DFT results

Compound & Space group & Case & Theory & Remark & Result & measured \\
\hline
HfO$_2$ (100) surface & P4$_2$/nmc, No. 137 & 7.1 Å thick film & HSE06@PBE & - & calculated energy band gap 5.52 eV & bulk HfO2 (monoclinic, P21/c): band gap 6.0 eV (approximate) \\
InAlPAs & R3m, No. 160 & - & HSE06@PBE & - & calculated smallest direct gap 1.520 eV & - \\
CoPdNi (11$\bar{2}$0) surface & P3m1, No. 156 & 5.2 Å thick film & EAM (force field) & - & surface energy per unit area 1.88 J m-2 & - \\
Sn$_2$S$_3$Se & Pm, No. 6 & 2D form, 4 layers thick & LDA & doubtful: it includes the strain energy of another functional's geometry & cleaving energy 0.18 J m-2 & - \\
GaAl & R$\bar{3}$m, No. 166 & - & PBE & - & formation energy per atom 0.03 eV/atom & - \\
AuBe (001) surface & P2$_1$3, No. 198 & 9.3 Å thick film & PBEsol & - & DOS within ~0.2 eV of E$_F$ 0.263 states/eV per atom & - \\
PtNiSi$_2$ & Pmn2$_1$, No. 31 & - & PBE & - & lattice parameter a 3.520 Å; unit cell dimension b 5.411 Å; cell parameter along the c axis 5.850 Å; ρ 9.236 g cm⁻³; nearest-neighbor distance averaged over all atoms 2.369 Å; closest atom–atom distance 2.365 Å & - \\
HfGeO$_4$ & P2$_1$/c, No. 14 & - & MACE-MPA-0+D3(BJ) (machine-learned potential) & - & average volume per atom 10.9 Å3/atom & HfGeO4 (I41/a): volume 10.34 Å³/atom (diffraction) \\
CuZnS$_2$ & P3m1, No. 156 & point defect Au$_\text{Cu}$, +2% biaxial strain in the (0001) plane, 1/9 doping & PBEsol & - & lattice parameter a 3.741 Å; cell parameter along the c axis 6.136 Å; mean dopant–neighbour distance over the 4 closest atoms 2.416 Å; volumetric strain based on volume per atom 0.781 % & - \\
HfN & P6$_3$/mmc, No. 194 & - & PBE & - & average volume per atom 11.7 Å3/atom & HfN (Fm-3m): volume 11.53 Å³/atom (diffraction) \\
Cd$_2$ZnTe$_3$ (11$\bar{2}$0) surface & P3m1, No. 156 & 4.6 Å thick film & HSE06@PBE & - & calculated smallest direct gap 2.731 eV & - \\
GaN & - & film with its surfaces parallel to the (001) planes, around 8 angstroms thick, outermost gallium swapped out for titanium & PBE & - & calculated energy band gap 0.00 eV & - \\
ZrSnS$_2$TeSe & - & 2D form & WC & doubtful: it includes the strain energy of another functional's geometry & mixing energy relative to isostructural ZrSnS$_2$Se$_2$ and ZrSnS$_2$Te$_2$ sheets 0.617 meV per atom & - \\
W$_2$MoS$_3$Se$_3$ & Cm, No. 8 & 2D form, 1 monolayer & PET-OMat-S+D3(BJ) (machine-learned potential) & - & cleaving energy 0.51 J m-2 & - \\
Ba$_2$LaTaO$_6$ & R$\bar{3}$, No. 148 & neutral point defect Li$_\text{i}$, relative to the pure elements, supercell of 30 atoms & SevenNet-l3i5 (machine-learned potential) & - & formation energy 1.07 eV & - \\
BiTeI & P3m1 & sheet, 2 layers & PBE+D3(BJ) & - & cleaving energy 0.32 J m-2 & - \\